VTaSc2O8 (I-4, #82), ε_biax = -1% in the (001) plane by B3LYP -> calculated band gap Eg 4.29 eV
AlGaSb2 (R3m, #160) by HSE06@PBE -> calculated band gap Eg 1.09 eV
Ge5Si7 (Cm) by PBE -> calculated band gap Eg 0.58 eV
GaIn5N6 (Cm, #8), uniaxial [001] strain of +0.8% by LDA -> calculated band gap Eg 0.00 eV
Mo2S3Se (P3m1, #156), uniaxial [0001] strain of -3% by GW (G0W0 from PBE) (remark: doubtful) -> calculated band gap Eg 0.86 eV [observed: Mo2S3Se (alloy, P63/mmc): optical gap 1.79 eV (1 layer, photoluminescence)]
SnSSe (P3m1, #156) by HSE03 -> calculated band gap Eg 0.00 eV [observed: SnSSe (alloy, P-3m1): band gap 1.59 eV (nanostructure, diffuse reflectance)]
w-BN (P63mc, #186), (10-10) biaxial strain, ε∥ = -3%, ε⊥ = 0 by GW (G0W0 from PBE) -> calculated band gap Eg 6.73 eV [observed: unstrained BN (hexagonal, P63/mmc): band gap 6.4 eV (approximate)]
InBiAsSb (R3m, #160), fixed BiAlAsSb cell by LDA -> calculated band gap Eg 0.00 eV
HfSrSb2Se2 (P4mm, #99), fixed SrHfSb2Te2 cell by r²SCAN -> calculated band gap Eg 0.00 eV
CaV2O6 (C2/m), +1% uniaxial strain along [001], other dimensions held by PBEsol -> calculated band gap Eg 2.80 eV
GaInNAs (P3m1, #156) by PBE+SOC -> calculated band gap Eg 0.00 eV
hexagonal In2ZnS4 (P63mc, #186), -3% strain along the [1-100] axis, no transverse cell relaxation by optB88-vdW (remark: doubtful: the gap is so narrow that the bands may be crossed or inverted) -> calculated band gap Eg 0.11 eV [observed: unstrained In2ZnS4 (hexagonal, P63mc): band gap 2.4 eV (powder, UV-vis diffuse reflectance)]
cubic perovskite YAlO3 (Pm-3m) by HSE06@PBE -> calculated band gap Eg 4.71 eV
GeSi5 (P3m1, #156), +2% strain along the [0001] axis, no transverse cell relaxation by GFN1-xTB (tight binding) -> calculated band gap Eg 0.39 eV
In9NiCoK (P-6m2, #187) by PBEsol -> calculated band gap Eg 0.00 eV
YLaO3 (P3m1, #156), ε_biax = +1.2% in the (0001) plane by HSE06@PBE -> calculated band gap Eg 5.75 eV